| Crystal | Symmetry | Case | Theory | Remark | Result | measured |
|---|---|---|---|---|---|---|
| YInAlN3 (yttrium indium aluminum nitride) | Imm2 | - | PET-OMat-S (machine-learned potential) | - | energy of formation -0.76 eV per atom | - |
| Sn3S2Te | P-3m1 | on the lattice of Pb3S2Te | PBE | - | mean distance to the nearest neighbour 3.059 Å; mean distance from the Sn site to its 6 nearest neighbours 3.098 Å | - |
| CuGe2 | I4/mcm | started as Fmmm | PET-OMat-S (machine-learned potential) | - | energy of formation 0.13 eV per atom | - |
| Nb2CN | P4/mmm | under biaxial strain of -1% in the (001) plane | PBEsol | - | volume 10.5 Å³ per atom | - |
| cubic double perovskite Ba2YNbO6 | - | under biaxial strain of +1.5% in the (110) plane | PBE | - | density 5.857 g/cm³; mean distance to the nearest neighbour 2.231 Å; shortest distance from Ba to its first shell of neighbours 2.975 Å; longest distance from Ba to its first shell of neighbours 3.066 Å; strain normal to the (110) plane -1.107 % | unstrained Ba2YNbO6 (Fm-3m): density = 6.11 g/cm³ |
| SnGe4 (tin germanide) | I-4m2 | [100], [001] shear strain component = +2.25% | PBE | - | mean distance to the nearest neighbour 2.553 Å; shortest distance from Ge to its first shell of neighbours 2.514 Å; longest distance from Ge to its first shell of neighbours 2.664 Å | - |
| Pb4SSe3 | Imm2 | - | LDA | - | hole mass (harmonic mean over directions) 0.202 m_e | - |
| Ti-W-Mo-Al compound Ti2WMoAl12 | I4/mmm | 3 GPa | PBEsol | - | lattice constant a 5.322 Å; lattice constant c 16.68 Å; density 4.917 g/cm³; mean distance to the nearest neighbour 2.661 Å; shortest distance from Al to its first shell of neighbours 2.660 Å; longest distance from Al to its first shell of neighbours 2.818 Å | - |
| cassiterite (SnO2) | - | [001] axis strained uniaxially by -3% | PBEsol | - | volume 12.1 Å³ per atom | unstrained SnO2 (P42/mnm): volume = 11.97 Å³/atom (diffraction) |
| Sc5AlN6 | R32 | - | r2SCAN | - | volume 12.9 Å³ per atom | - |
| Ta2WC3 (tantalum tungsten carbide) | P-3m1 | - | PBEsol | - | computed band gap 0.00 eV | - |
| Co-Pd compound Co5Pd3 | C2/m | [010] axis strained uniaxially by -1.5% | MEAM (force field) | - | volume 12.7 Å³ per atom | - |
| In2GaS3 (indium gallium sulfide) | - | two-dimensional structure | PBE | - | computed smallest direct gap 1.870 eV | - |
| In2ScAlN4 (indium scandium aluminum nitride) | I-4 | using the In2GaAlN4 cell parameters | r2SCAN | doubtful | hole mass (harmonic mean over directions) 1.872 m_e | - |
| SiGe | R-3m | - | PBE | - | computed smallest direct gap 0.392 eV | - |
| rock-salt PbTe | Fm-3m | at 0.5 GPa | PBEsol | - | volume 33.1 Å³ per atom | PbTe (Fm-3m) at ambient pressure: volume = 33.61 Å³/atom (298 K, diffraction) |
| Zn4S3O | P3m1 | under biaxial strain of +2% in the (0001) plane | MACE-MPA-0 (machine-learned potential) | - | energy relative to the unstrained cell 5.982 meV/atom; mean in-plane stress, positive in tension 2.528 GPa | - |
| MgSn2O3 (magnesium tin oxide) | P3m1 | - | PBE | - | computed band gap 0.29 eV | - |
| Mg4SeTe3 | P3m1 | +1.5% biaxial strain parallel to (0001), zero out-of-plane strain | PBE | - | mean distance to the nearest neighbour 2.754 Å; shortest distance from Se to its first shell of neighbours 2.604 Å; longest distance from Se to its first shell of neighbours 2.728 Å | - |
| CuAg2TeS3I | Cm | - | PBEsol | - | energy of formation -0.13 eV per atom | - |
| BaMn2As2 (barium manganese arsenide) | I4/mmm | nonmagnetic calculation | PBEsol | - | density of states within about 0.4 eV of the Fermi level 1.258 states/eV per atom; energy relative to the ferromagnetic start 215.2 meV per Mn atom | - |
| 3R-NbS2 | R3m | - | LDA | - | density of states within about 0.2 eV of the Fermi level 0.838 states/eV per atom; mean Fermi velocity 2.638 10⁵ m/s | - |
| B1 PbS | - | [001], [110] shear strain component = +3.6% | HSE06@PBE | - | computed smallest direct gap 0.829 eV | unstrained PbS (rocksalt, Fm-3m): smallest direct gap = 0.41 eV (300 K, direct) |
| α-Cs3Sb2Cl9 | P321 | 8 GPa | PBEsol | - | computed smallest direct gap 1.703 eV | Cs3Sb2Cl9 (orthorhombic beta phase, Pnma) at ambient pressure: optical gap = 2.86 eV (UV-vis absorption) |
| InBa2NbO6 | P4/mmm | - | SevenNet-0 (machine-learned potential) | - | energy of formation -2.54 eV per atom | - |
| cubic perovskite SrSnO3 | - | [111] axis strained uniaxially by +2% | PBEsol | - | computed band gap 1.20 eV | unstrained SrSnO3 (orthorhombic perovskite, Pnma): band gap = 4.27 eV (indirect) |
| YNi2B2C | I4/mmm | - | rSCAN | - | volume 10.7 Å³ per atom | - |
| Be2PI | P3m1 | - | PET-OMat-S+D3(BJ) (machine-learned potential) | - | elastic constant C44 5.88 GPa; Poisson's ratio (Hill average) 0.294 | - |
| HfZr2TiN4 (hafnium zirconium titanium nitride) | Pmm2 | under biaxial strain of +1.5% in the (001) plane | LDA | - | density of states within about 0.2 eV of the Fermi level 0.365 states/eV per atom | - |
| Ba2SrTi3O9 (barium strontium titanium oxide) | Pmm2 | [010] axis strained uniaxially by +1% | PBE | - | energy relative to the unstrained cell 0.761 meV/atom; uniaxial stress, positive in tension 1.903 GPa | - |
| MnS (manganese sulfide) | P6_3/mmc | 5 GPa | PBEsol | - | density of states within about 0.2 eV of the Fermi level 0.405 states/eV per atom; largest spin moment on one atom 2.447 μB | MnS (α, Fm-3m) at ambient pressure: ordered moment = 5 μB (for Mn, 4.2 K) |
| Hg4ZnS2Se3 | Imm2 | - | PET-OMat-S+D3(BJ) (machine-learned potential) | - | shear modulus (Hill average) 15.16 GPa; Young's modulus (Hill average) 41.47 GPa | - |